Calculated properties

cesium cadmium bromide (space group P6_3/mmc) | HSE06 | average volume per atom: 37 Å³ per atom [measured: CsCdBr3 (P63mc): volume = 34.87 Å³/atom (293 K, diffraction)]
HfZrSiGeSe8 (space group P2), 2/2 superlattice | PBEsol | average volume per atom: 22 Å³ per atom
LiPdAu (space group P-4m2), 2/2 superlattice | MS0 | average volume per atom: 17 Å³ per atom
Rb2ZrI3Br3 (space group R-3m), 2/2 superlattice | HSE06 | average volume per atom: 42 Å³ per atom
Y2Fe2In (space group Cmmm) | r2SCAN | average volume per atom: 21 Å³ per atom
VCr2 (space group I4/mmm) | PBEsol | average volume per atom: 12 Å³ per atom
Mo4IrRhCo2 (space group P4/mmm), 1/1 superlattice | r2SCAN | average volume per atom: 14 Å³ per atom
Hg2BiSbAs2 (space group Pc), 2/2 superlattice | PBEsol | average volume per atom: 27 Å³ per atom
SrMgSb (space group I4/mmm) | r2SCAN | average volume per atom: 30 Å³ per atom
Mo3WTe4Se4 (space group Pm) | r²SCAN+D3(BJ) | average volume per atom: 23 Å³ per atom
BaSrCa4SeTe5 (space group Cm), 1/1 superlattice | PET-OMAD-S+D3(BJ) (machine-learned potential) | average volume per atom: 31 Å³ per atom
La2Lu2Si2O (space group I4/mmm) | SevenNet-l3i5 (machine-learned potential) | average volume per atom: 23 Å³ per atom
Ca2MoSeO8 (space group P2/c), 2/2 superlattice | PET-OMat-S+D3(BJ) (machine-learned potential) | average volume per atom: 13 Å³ per atom
BaCa2Mg (space group P4mm) | HSE06 | average volume per atom: 43 Å³ per atom
BaCoRhP2 (space group I-4m2) | PET-OMat-S (machine-learned potential) | average volume per atom: 19 Å³ per atom
Ca2HfTiSb4 (space group P2_1/m), 2/2 superlattice | r2SCAN | average volume per atom: 27 Å³ per atom
NiAuAg2 (space group R3m) | MACE-MPA-0 (machine-learned potential) | average volume per atom: 16 Å³ per atom
B1 cadmium sulfide | WC | average volume per atom: 20 Å³ per atom [measured: CdS (F-43m): volume = 24.81 Å³/atom (diffraction)]
L12 VCo3 | vdW-DF3-opt2 | average volume per atom: 11 Å³ per atom [measured: VCo3 (P6/mmm): volume = 11.21 Å³/atom (diffraction)]
3R-niobium disulfide (space group R3m) | r²SCAN+D3(BJ) | average volume per atom: 19 Å³ per atom
NaCuMnTeSe (space group P3m1), 2/2 superlattice | PBEsol | average volume per atom: 22 Å³ per atom
AuAlSn (space group P4_2/mmc), 1/1 superlattice | vdW-DF3-opt2 | average volume per atom: 22 Å³ per atom
B27-titanium monoboride | r2SCAN | average volume per atom: 11 Å³ per atom [measured: volume = 10.67 Å³/atom (diffraction)]
LiYbAg2P2 (space group P-3m1) | r2SCAN | average volume per atom: 17 Å³ per atom
Ti6O (space group P-31m) | MACE-MPA-0 (machine-learned potential) | average volume per atom: 15 Å³ per atom [measured: volume = 15.43 Å³/atom (diffraction)]
Nb6TeS (space group F4132), 2 + 2 superlattice | r2SCAN | average volume per atom: 17 Å³ per atom
trinickel silicide (space group Pm-3m) | r2SCAN | average volume per atom: 10 Å³ per atom
ordered Mo0.5W0.5O3 (space group P3), 1/1 superlattice | LDA | average volume per atom: 11 Å³ per atom
uranium disilicide (space group I4_1/amd) | PBEsol | average volume per atom: 17 Å³ per atom [measured: volume = 18.14 Å³/atom (diffraction)]
Au2In2Sb (space group P-3m1) | PBEsol | average volume per atom: 24 Å³ per atom
FrKAgAuTe2 (space group P3m1), 1/1 superlattice | PBEsol | average volume per atom: 34 Å³ per atom
ordered Hf0.5Ti0.5Cr2 (space group Pmma), 2/2 superlattice | r2SCAN | average volume per atom: 14 Å³ per atom